{"compound": "tetragonal Na₂Au", "space_group": "I4/mcm, #140", "system": "(101) face, slab thickness = 8.7 Å", "method": "DFT (PBEsol)", "remark": "doubtful", "density of states within about 0.2 eV of the Fermi level [states/eV per atom]": 0.322}
{"compound": "monoclinic Cs₂MnTe₂", "space_group": "C2/c, #15", "method": "PBE+U", "largest spin moment on one atom [μB]": 4.519}
{"compound": "C15 SrRh₂", "method": "r2SCAN+rVV10", "density of states within about 0.4 eV of the Fermi level [states/eV per atom]": 1.080}
{"compound": "monoclinic ordered Ga₀.₂₅Al₀.₇₅As₀.₇₅Sb₀.₂₅", "space_group": "Cm, #8", "method": "PBE+D3(BJ)", "calculated smallest direct gap [eV]": 1.195}
{"compound": "tetragonal CaPd₂Ge₂", "space_group": "I4/mmm, #139", "method": "r2SCAN meta-GGA", "remark": "doubtful: it includes the strain energy of another functional's geometry", "formation energy [eV per atom]": -0.7}
{"compound": "rhombohedral ordered HgS₀.₅Te₀.₅", "space_group": "R3m, #160", "method": "DFT (PBEsol)", "lattice constant a [Å]": 4.383, "lattice constant c [Å]": 21.63, "density [g/cm³]": 7.767, "mean distance to the nearest neighbour [Å]": 2.612, "shortest distance between two atoms [Å]": 2.520}
{"compound": "A15 triniobium germanide", "method": "optB86b-vdW", "remark": "doubtful", "density of states within about 0.4 eV of the Fermi level [states/eV per atom]": 1.037}
{"compound": "cubic V₆GaSi", "space_group": "Pm3̄, #200", "system": "Cu(Ga) center, 1 in every 4 substituted", "method": "DFT (PBE)", "remark": "doubtful: it includes the strain energy of another functional's geometry", "substitution energy [eV]": 1.1}
{"compound": "LaY3O4I4", "space_group": "I4mm", "method": "PBE+D3(BJ)", "formation energy [eV per atom]": -2.9}
{"compound": "trigonal tin(IV) oxide", "space_group": "P3₂21, #154", "system": "(0001) face, slab thickness = 6.4 Å", "method": "DFT (PBE)", "mean distance to the nearest neighbour [Å]": 1.995, "distance between the film's outermost nuclei [Å]": 2.996, "shortest distance between two atoms [Å]": 1.943}
{"compound": "stannic selenide", "system": "Bi(Sn) center in a sheet, dopant: Bi, 14.3%", "method": "DFT (PBE)", "remark": "doubtful: the moment doesn't fit the electron count, so bands are partly filled on this k-mesh", "net spin moment of the cell [μB]": 0.778, "largest spin moment on one atom [μB]": 0.057}
{"compound": "hexagonal CoAg", "space_group": "P6̄m2, #187", "method": "DFT-LDA", "lattice constant a [Å]": 2.641, "lattice constant c [Å]": 4.392, "density [g/cm³]": 10.44, "mean distance to the nearest neighbour [Å]": 2.641, "shortest distance between two atoms [Å]": 2.641}
{"compound": "orthorhombic boron monophosphide", "space_group": "Fmm2, #42", "method": "rev-vdW-DF2", "volume [Å³ per atom]": 16, "lab value": "BP (F-43m): volume = 11.77 Å³/atom (diffraction)"}
{"compound": "Sn4GeS3Te2", "space_group": "R3m", "system": "(010) surface, 8.3 Å film", "method": "DFT (PBE)", "electron affinity [eV]": 3.7}
{"compound": "CdZnSe2", "space_group": "P3m1", "system": "(11-20) surface, 8.3 Å film", "method": "PW91", "ionization energy [eV]": 5.9}
{"compound": "Lu3AlO6", "space_group": "Cm", "method": "DFT (PBEsol)", "volume [Å³ per atom]": 13}